formula	symmetry	case	functional	average volume per atom [A^3/atom]	experimental value
rhombohedral Rh₂CuAl₄	R3̄m	-	GGA-PBEsol	14.3	-
In2GaBP4	P1	-	PET-OMat-S+D3(BJ) (machine-learned potential)	20.0	-
Y6AgIn5	Cmmm	-	GGA-PBEsol	25.1	-
orthorhombic MgRuIn	Amm2	biaxial ε_∥ = -3.6%, (001) plane	r2SCAN+D3(BJ)	16.0	-
trigonal Zr₃CrIn₂C₂	P3m1	-	SevenNet-l3i5 (machine-learned potential)	17.2	-
tetragonal ZnTe	P4₂/mnm	-	r2SCAN+D3(BJ)	29.6	ZnTe (F-43m): volume 28.22 Å³/atom (diffraction)
rhombohedral Mo₃Co₃Cu	R3m	P = 8 GPa	MACE-MPA-0 (machine-learned potential)	12.9	-
CuHg2GaSe3S	Cc	-	r²SCAN	24.5	-
Sc5Al	P-62m	-	r²SCAN	23.0	-
rhombohedral Mg₃Sc₂O₆	R3m	-	r²SCAN	12.1	-
tetragonal Ti₂InGa	P4/mmm	-	TPSS	17.0	-
monoclinic In₂Ga₄Te₅Se	Cm	biaxial ε_∥ = -1.5%, (010) plane	r2SCAN+D3(BJ)	30.5	-
tetragonal TiTaNiGe₅	P4/mmm	-	HSE12	15.3	-
orthorhombic CoPdPt	Imm2	-	EAM (force field)	13.5	-
tetragonal MgHfPtZn	P4̄2m	-	r²SCAN	17.0	-
NiAs-type NbS	-	under uniaxial strain of -3% in the [11̄00] direction	r²SCAN	15.4	unstrained NbS (P63/mmc): volume 15.42 Å³/atom (diffraction)
Cs2YbBrCl3	Cmcm	-	HSE	36.7	-
SrZnIn3	I4mm	-	HSEsol	25.2	-
rhombohedral AlFeO₃	R3̄c	-	PET-OMat-S (machine-learned potential)	10.5	AlFeO3 (Pna21): volume 9.85 Å³/atom (298 K, diffraction)
hexagonal ZrV₃C₂N₂	P6̄m2	-	PET-OMat-S (machine-learned potential)	9.9	-
Rb2SnSeTe	P21/m	-	PET-OMat-S (machine-learned potential)	44.6	-
rhombohedral TiCuB	R3m	-	r²SCAN	11.6	-
orthorhombic Ta₂Se₅	Pmmn	-	PET-MAD-S 1.6+D3(BJ) (machine-learned potential)	32.1	-
Hf4CrC2Te	P-6m2	-	PET-OMat-S (machine-learned potential)	16.8	-